First-principles data

C2Co16Ga3Ge4Ti8 (Fmmm) by r2SCAN -> magnetic moment 0.45 μB per atom
ZrGeO4 (I41/amd) by r2SCAN -> volume 11.8 Å³ per atom; vs expt.: ZrGeO4 (I41/a): volume 10.41 Å³/atom (diffraction)
barium orthotitanate (Fddd) by an optimally tuned hybrid (PBE-based) -> tuned share of exact exchange at short range 23.9 %, spread of the Wannier function that it's tuned on 1.55 Å²
MnO3Sc (P21/c) by r²SCAN+U (remark: the magnetic order is undecided) -> magnetic moment 0.80 μB per atom